Computed values

- Heusler Ni₂ZnGe, (111) face, top layer half a layer of Zn, then Ni: DFT (r2SCAN) work function 4.4 eV
- Rh₃ZnIn₃ (R3̄m), (011̄2) face, top layer half a layer of RhZnIn, then Rh₂In₂: DFT (r2SCAN) work function 4.3 eV
- MnFe₅Al₆ (Cmmm), (001) face, top layer MnFe₂, then 3 Al: DFT (r2SCAN) work function 4.4 eV
- Cu₃MnS₄ (I4̄2m), (101) face, top layer S, then Cu, S and Mn: DFT (r2SCAN) work function 5.9 eV
- Nd₃Pt₇Sb₄ (C2/m), (010) face, top layer Nd₃Pt₇Sb₄, then Nd₃Pt₇Sb₄: DFT (r2SCAN) work function 4.1 eV
- fcc Ca (Fm3̄m), (111) face, top layer Ca, then Ca: DFT (r2SCAN) work function 3.1 eV [measured: Ca (Fm-3m): work function 2.87 eV]
- full-Heusler Co₂MnSn, (111) face, top layer half a layer of Co, then Mn: DFT (r2SCAN) work function 4.0 eV
- Ni₅InP (P4/mmm), (001) face, top layer 2 Ni, then P: DFT (r2SCAN) work function 5.0 eV